At the r²SCAN level, ScBP2 in P-3m1 (at 5 GPa) shows an a-axis lattice constant of 3.251 angstrom, a cell parameter along the c axis of 12.67 angstrom, a density of 3.370 g/cm3, a ⟨dNN⟩ of 2.224 angstrom, a shortest B nearest-neighbour distance of 1.970 angstrom and a longest B bond length in the first coordination shell of 1.970 angstrom.
According to GGA-PBEsol, fluorite-type PtAl2 in Fm-3m, no. 225 has an a-axis lattice constant of 5.905 angstrom, a density of 8.034 g/cm3 and a ⟨dNN⟩ of 2.557 angstrom. In the lab, it shows a = 5.927 Å (polycrystal, Guinier powder XRD) and a density of 7.963 g/cm³ (X-ray).
According to GGA-PBEsol, Mn2P in P-62m, no. 189 (FM) has an a-axis lattice constant of 6.000 angstrom, a cell parameter along the c axis of 3.215 angstrom, a density of 7.001 g/cm3 and a ⟨dNN⟩ of 2.293 angstrom. Experimentally, Mn2P (Fe2P type, P-62m) has a = 6.081, c = 3.46 Å (Mn-rich limit) and a density of 6.32 g/cm³.
According to GGA-PBEsol, Cu2AuAl in Fm-3m, no. 225 (at 7.5 GPa) has an a-axis lattice constant of 5.923 angstrom, a density of 11.22 g/cm3, a ⟨dNN⟩ of 2.565 angstrom, a shortest Cu nearest-neighbour distance of 2.565 angstrom, a longest Cu bond length in the first coordination shell of 2.565 angstrom and a change in cell volume of -4.230 %.
According to r²SCAN+D3(BJ), Nb3ReS4Se4 in P3m1, no. 156 ((0001)-plane biaxial strain: +1%) has an a-axis lattice constant of 3.408 angstrom, a cell parameter along the c axis of 24.63 angstrom, a density of 6.094 g/cm3, a ⟨dNN⟩ of 2.497 angstrom, a shortest Se nearest-neighbour distance of 2.525 angstrom and a longest Se bond length in the first coordination shell of 2.607 angstrom.
At the GGA-PBE level, CaF2-type NiSi2 shows an a-axis lattice constant of 5.443 angstrom, a density of 4.731 g/cm3, a ⟨dNN⟩ of 2.357 angstrom, a shortest Ni nearest-neighbour distance of 2.357 angstrom and a longest Ni bond length in the first coordination shell of 2.357 angstrom. When NiSi2 (Fm-3m) is measured, a = 5.395 Å (fluorite) and the density is 4.859 g/cm³ (C1, X-ray).
At the GGA-PBEsol level, Cu2SnS3 in Cc, no. 9 shows an a-axis lattice constant of 6.605 angstrom, a b-axis length of 11.44 angstrom, a cell parameter along the c axis of 6.631 angstrom, a density of 4.817 g/cm3, a ⟨dNN⟩ of 2.299 angstrom and a β (conventional cell) of 109.7 degrees. As measured, it has a = 6.66, b = 11.54, c = 6.66 Å (powder, XRD, on the paper's own axes) and a density of 4.708 g/cm³ (monoclinic, X-ray density).
According to PBE+D3(BJ), SnMgO2 in P4mm, no. 99 (at 2 GPa) has an a-axis lattice constant of 3.846 angstrom, a cell parameter along the c axis of 4.295 angstrom, a density of 4.575 g/cm3, a ⟨dNN⟩ of 2.051 angstrom, a shortest Sn nearest-neighbour distance of 2.206 angstrom and a longest Sn bond length in the first coordination shell of 2.206 angstrom.
At the GGA-PBEsol level, MnCoTe2 in Pmma, no. 51 ((001)-plane biaxial strain: -1%) shows an a-axis lattice constant of 5.232 angstrom, a b-axis length of 3.846 angstrom, a cell parameter along the c axis of 6.961 angstrom, a density of 8.750 g/cm3, a ⟨dNN⟩ of 2.585 angstrom and a shortest Te nearest-neighbour distance of 2.568 angstrom.
According to PBE+U, NaCuFeO2 in Pnma has an a-axis lattice constant of 6.491 angstrom, a b-axis length of 3.158 angstrom and a cell parameter along the c axis of 12.26 angstrom.
According to PBE+D3(BJ), VMoSSeTe2 in P3m1, no. 156 (at 1.5 GPa) has an a-axis lattice constant of 3.342 angstrom, a cell parameter along the c axis of 25.20 angstrom, a density of 6.992 g/cm3, a ⟨dNN⟩ of 2.519 angstrom, a shortest Mo nearest-neighbour distance of 2.416 angstrom and a longest Mo bond length in the first coordination shell of 2.713 angstrom.
At the GGA-PBEsol level, 39R-SiC ((0001)-plane biaxial strain: +4.5%) shows an a-axis lattice constant of 3.219 angstrom, a cell parameter along the c axis of 97.39 angstrom, a density of 2.970 g/cm3, a ⟨dNN⟩ of 1.897 angstrom, a shortest C nearest-neighbour distance of 1.895 angstrom and a longest C bond length in the first coordination shell of 1.955 angstrom. In experiments on unstrained SiC (33R, R3m), a = 3.073, c = 82.96 Å. In experiments on unstrained SiC (α, P63mc), the density is 3.2 g/cm³ (ceramic, sintered).
According to GGA-PBEsol, Pb2SnTiO6 in P4/mmm has an a-axis lattice constant of 4.010 angstrom, a cell parameter along the c axis of 7.967 angstrom, a density of 8.774 g/cm3, a ⟨dNN⟩ of 2.131 angstrom, a shortest Sn nearest-neighbour distance of 2.005 angstrom and a longest Sn bond length in the first coordination shell of 2.067 angstrom.
At the GGA-PBE level, NaLiSi2 in Imm2, no. 44 (at 6 GPa) shows an a-axis lattice constant of 4.224 angstrom, a b-axis length of 6.849 angstrom, a cell parameter along the c axis of 5.536 angstrom, a density of 1.785 g/cm3, a ⟨dNN⟩ of 2.430 angstrom and a shortest Na nearest-neighbour distance of 2.651 angstrom.
At the r²SCAN level, Hg in P6/mmm, no. 191 shows an a-axis lattice constant of 5.446 angstrom, a cell parameter along the c axis of 3.203 angstrom, a density of 12.14 g/cm3, a ⟨dNN⟩ of 3.164 angstrom, a shortest Hg nearest-neighbour distance of 3.145 angstrom and a longest Hg bond length in the first coordination shell of 3.529 angstrom. Experimentally, Hg (solid, R-3m) has a density of 14.26 g/cm³ (solid).
At the PBE+D3(BJ) level, NbW3Se5Te3 in Cm (+3% biaxial strain in the (100) plane) shows an a-axis lattice constant of 26.32 angstrom, a b-axis length of 3.501 angstrom, a cell parameter along the c axis of 6.063 angstrom, a density of 8.688 g/cm3, a ⟨dNN⟩ of 2.606 angstrom and a shortest Te nearest-neighbour distance of 2.724 angstrom.
At the GGA-PBEsol level, Li3FeN2 in Ibam, no. 72 (-1% [010] uniaxial strain) shows an a-axis lattice constant of 4.756 angstrom, a b-axis length of 9.305 angstrom, a cell parameter along the c axis of 4.616 angstrom, a density of 3.404 g/cm3, a ⟨dNN⟩ of 1.970 angstrom and a shortest N nearest-neighbour distance of 1.885 angstrom. In the lab, Li3FeN2 (Ibam) shows a = 4.872, b = 9.677, c = 4.792 Å (powder, X-ray diffraction, on the paper's own axes).
At the GGA-PBE level, Zn2GeSiN4 in Pc, no. 7 ((100)-plane biaxial strain: -0.5%) shows an a-axis lattice constant of 5.171 angstrom, a b-axis length of 6.372 angstrom, a cell parameter along the c axis of 5.361 angstrom, a density of 5.407 g/cm3, a ⟨dNN⟩ of 1.856 angstrom and a shortest Zn nearest-neighbour distance of 2.028 angstrom.
According to GGA-PBE, NdFeSn in Amm2, no. 38 has an a-axis lattice constant of 9.482 angstrom, a b-axis length of 5.848 angstrom and a cell parameter along the c axis of 9.651 angstrom.
According to GGA-PBEsol, CdHg5Te6 in P31m, no. 157 has an a-axis lattice constant of 7.964 angstrom, a cell parameter along the c axis of 7.555 angstrom, a density of 7.527 g/cm3, a ⟨dNN⟩ of 2.819 angstrom, a shortest Hg nearest-neighbour distance of 2.820 angstrom and a longest Hg bond length in the first coordination shell of 2.827 angstrom.
At the PBE+D3(BJ) level, trigonal Te in P3121, no. 152 ((0001)-plane biaxial strain: +2%) shows an a-axis lattice constant of 4.396 angstrom, a cell parameter along the c axis of 5.884 angstrom, a density of 6.455 g/cm3, a ⟨dNN⟩ of 2.908 angstrom, a shortest Te nearest-neighbour distance of 2.908 angstrom and a longest Te bond length in the first coordination shell of 2.908 angstrom. Experimentally, unstrained Te (hex, P3121) has a = 4.45 Å. Experimentally, unstrained Te (γ-Se type, P3121) has a density of 6237 kg/m³.
According to PBE+D3(BJ), W2MoReS8 in P-6m2 (+2% biaxial strain in the (0001) plane) has an a-axis lattice constant of 3.212 angstrom, a cell parameter along the c axis of 23.86 angstrom, a density of 7.061 g/cm3, a ⟨dNN⟩ of 2.410 angstrom, a shortest S nearest-neighbour distance of 2.387 angstrom and a longest S bond length in the first coordination shell of 2.421 angstrom.
At the GGA-PBE level, ZrNb2Si2Ge in Cmmm (at 15 GPa) shows an a-axis lattice constant of 3.602 angstrom, a b-axis length of 4.556 angstrom, a cell parameter along the c axis of 11.33 angstrom, a density of 7.249 g/cm3, a ⟨dNN⟩ of 2.580 angstrom and an average distance from the Nb site to its 12 nearest neighbors of 2.812 angstrom.
According to GGA-PBEsol, Cs2NaInCl6 in Fm-3m, no. 225 has an a-axis lattice constant of 10.49 angstrom, a density of 3.541 g/cm3, a ⟨dNN⟩ of 2.776 angstrom, a shortest Cl nearest-neighbour distance of 2.515 angstrom and a longest Cl bond length in the first coordination shell of 2.733 angstrom. Experiment gives Cs2NaInCl6 (Fm-3m) a = 10.53 Å (cubic double perovskite, 300 K, powder X-ray diffraction refinement).
At the GGA-PBE level, Pb2Sn2SeSTe2 in Pm, no. 6 ((001)-plane biaxial strain: -1%) shows an a-axis lattice constant of 7.593 angstrom, a b-axis length of 4.380 angstrom, a cell parameter along the c axis of 7.808 angstrom, a density of 6.881 g/cm3, a ⟨dNN⟩ of 3.011 angstrom and a shortest Pb nearest-neighbour distance of 2.894 angstrom.
According to r²SCAN+D3(BJ), CdPSe3 in R-3 (-2% biaxial strain in the (0001) plane) has an a-axis lattice constant of 6.387 angstrom, a cell parameter along the c axis of 20.40 angstrom, a density of 5.258 g/cm3, a ⟨dNN⟩ of 2.301 angstrom, a shortest Cd nearest-neighbour distance of 2.789 angstrom and a longest Cd bond length in the first coordination shell of 2.830 angstrom. In experiments on unstrained CdPSe3 (rhombohedral, R-3), the density is 5.12 g/cm³ (experimental density). In experiments on unstrained CdPSe3 (R-3), a = 6.51 Å.
At the r²SCAN level, PbAl2ZrO6 in I-42m, no. 121 (at 15 GPa) shows an a-axis lattice constant of 5.096 angstrom, a cell parameter along the c axis of 7.473 angstrom, a density of 7.672 g/cm3, a ⟨dNN⟩ of 1.958 angstrom, a shortest Zr nearest-neighbour distance of 2.111 angstrom and a longest Zr bond length in the first coordination shell of 2.111 angstrom.
At the GGA-PBEsol level, InAlP2 in P3m1, no. 156 ((11-20)-plane biaxial strain: -2%) shows an a-axis lattice constant of 3.956 angstrom, a cell parameter along the c axis of 6.454 angstrom, a density of 3.799 g/cm3, a ⟨dNN⟩ of 2.386 angstrom, a shortest Al nearest-neighbour distance of 2.340 angstrom and a longest Al bond length in the first coordination shell of 2.410 angstrom.
At the GGA-PBE level, Hg2SSe in R-3m, no. 166 shows an a-axis lattice constant of 4.019 angstrom, a cell parameter along the c axis of 19.79 angstrom, a density of 9.219 g/cm3 and a ⟨dNN⟩ of 2.829 angstrom.
At the PBE+D3(BJ) level, beta-BiI in C2/m (+3% biaxial strain in the (001) plane) shows an a-axis lattice constant of 15.00 angstrom, a b-axis length of 4.502 angstrom, a cell parameter along the c axis of 10.46 angstrom, a density of 6.807 g/cm3, a ⟨dNN⟩ of 3.108 angstrom and a shortest Bi nearest-neighbour distance of 3.068 angstrom. As measured, BiI (C2/m) has a = 14.386, b = 4.43, c = 10.493 Å (on the paper's own axes).
At the GGA-PBE level, InGaAl2N4 in Pm, no. 6 ((001)-plane biaxial strain: +1%) shows an a-axis lattice constant of 5.319 angstrom, a b-axis length of 3.278 angstrom, a cell parameter along the c axis of 5.650 angstrom, a density of 4.964 g/cm3, a ⟨dNN⟩ of 1.943 angstrom and a shortest In nearest-neighbour distance of 2.112 angstrom.
At the GGA-PBE level, CsCrP2Se7 in C2 (+0.5% uniaxial strain along [100]) shows an a-axis lattice constant of 9.274 angstrom, a b-axis length of 10.28 angstrom, a cell parameter along the c axis of 7.437 angstrom, a density of 3.787 g/cm3, a ⟨dNN⟩ of 2.396 angstrom and a shortest Cr nearest-neighbour distance of 2.540 angstrom.